NiCoMn2 [P2/m], +1.2% isotropic strain within the (001) plane by SevenNet-0 (machine-learned potential) → atomic volume 10.8 A^3/atom
BaSiO3 [Amm2], +2% biaxial strain in the (001) plane by rigid-ion Morse (force field) → atomic volume 13.8 A^3/atom
SbVSe4 [P-6m2], FM state by DFT-LDA → atomic volume 21.2 A^3/atom
AlB3N4 [Pmm2], at 4.5 GPa by PBE+D3(BJ) → atomic volume 9.0 A^3/atom
AuBe [P213] by DFT-LDA → atomic volume 12.4 A^3/atom; vs measured: volume 12.71 Å³/atom (diffraction)
Ge2Si [P3m1] by GFN1-xTB (tight binding) → atomic volume 23.5 A^3/atom
Ti2PbBaO6 [Amm2], at 9 GPa by DFT (PBEsol) → atomic volume 11.9 A^3/atom
RbAlO2 (rubidium aluminate) [Fd-3m], +0.8% isotropic strain within the (111) plane by PET-OMAD-S (machine-learned potential) → atomic volume 16.5 A^3/atom; vs measured: unstrained RbAlO2 (Fd-3m): volume 15.47 Å³/atom (diffraction)
ordered Mg0.5Cd0.5SnO2 [Pm], at 12 GPa by PBE+D3(BJ) → atomic volume 13.9 A^3/atom
IrPt3Si4 [Pm] by MACE-MPA-0 (machine-learned potential) → atomic volume 15.0 A^3/atom
moissanite-6H (silicon carbide), +3% isotropic strain within the (0001) plane by PET-OMAD-S+D3(BJ) (machine-learned potential) → atomic volume 10.7 A^3/atom; vs measured: unstrained SiC (6-layer polytype, P63mc): volume 10.36 Å³/atom (diffraction)
NaF [F-43m] by DFT-LDA → atomic volume 15.4 A^3/atom; vs measured: NaF (Fm-3m): volume 12.49 Å³/atom (341 K, diffraction)
SiC3 [R3m], +0.75% isotropic strain within the (0001) plane by MEAM (force field) → atomic volume 7.3 A^3/atom
ilmenite FeTiO3 [R-3], +3% isotropic strain within the (0001) plane by PET-OMat-S (machine-learned potential) → atomic volume 11.3 A^3/atom; vs measured: unstrained FeTiO3 (R-3): volume 10.53 Å³/atom (diffraction)
GeZnS2 [P4mm], at 6 GPa by DFT-LDA → atomic volume 16.9 A^3/atom
BaNi2AsSb [I4mm], +4.5% uniaxial strain along [001] by DFT (PBE) → atomic volume 22.0 A^3/atom
Mn4N [Pm-3m] by BLYP (remark: doubtful) → atomic volume 11.0 A^3/atom; vs measured: volume 11.57 Å³/atom (diffraction)
Sn3CdO4 [Pm-3m] by DFT (PBEsol) → atomic volume 15.2 A^3/atom
ordered In1.5Al0.5O3 [R3] by DFT (PBEsol) → atomic volume 11.5 A^3/atom
Hf3W4Si5 [Cm], -1.5% isotropic strain within the (001) plane by PET-OMAD-S (machine-learned potential) → atomic volume 16.0 A^3/atom
CuCo [P3m1], +0.5% isotropic strain within the (0001) plane by MEAM (force field) → atomic volume 11.6 A^3/atom
wurtzite MgTe [P63mc], +3% biaxial strain in the (10-10) plane by RPBE → atomic volume 36.7 A^3/atom; vs measured: unstrained MgTe (P63mc): volume 33.00 Å³/atom (diffraction)
ordered PbZr0.5Ti0.5O3 [R3m], +1.6% isotropic strain within the (0001) plane by DFT (PBEsol) → atomic volume 13.6 A^3/atom
ordered Hg0.5Zn0.5S [R3m], +2% isotropic strain within the (0001) plane by PBE+D3(BJ) → atomic volume 23.0 A^3/atom
In6SbAs2P3 [P31m], -1% isotropic strain within the (0001) plane by GFN1-xTB (tight binding) → atomic volume 27.8 A^3/atom
gamma-triphosphorus pentanitride [Imm2], uniaxial [001] strain of -1.2% by PET-MAD-S 1.6 (machine-learned potential) → atomic volume 9.3 A^3/atom; vs measured: unstrained P3N5 (Imm2): volume 9.25 Å³/atom (diffraction)
Al4CuPt [Cmmm], at 12 GPa by DFT (PBE) → atomic volume 15.7 A^3/atom
Ti2PbCaO6 [P4mm], uniaxial [110] strain of -0.75% by MACE-MPA-0 (machine-learned potential) → atomic volume 13.7 A^3/atom
MnCoGa2 [I4/mmm], -2.25% uniaxial strain along [001] by DFT (PBEsol) → atomic volume 12.3 A^3/atom; vs measured: unstrained MnCoGa2 (Fm-3m): volume 12.47 Å³/atom (diffraction)
ordered MgSn0.5Si0.5O3 [R3], -1.5% isotropic strain within the (0001) plane by rigid-ion Morse (force field) → atomic volume 10.1 A^3/atom
HfW3Mo2N6 [P-3m1], at 16 GPa by DFT-LDA → atomic volume 9.6 A^3/atom
InCrO3 [R3c], -2% biaxial strain in the (10-10) plane by MACE-MPA-0 (machine-learned potential) → atomic volume 11.3 A^3/atom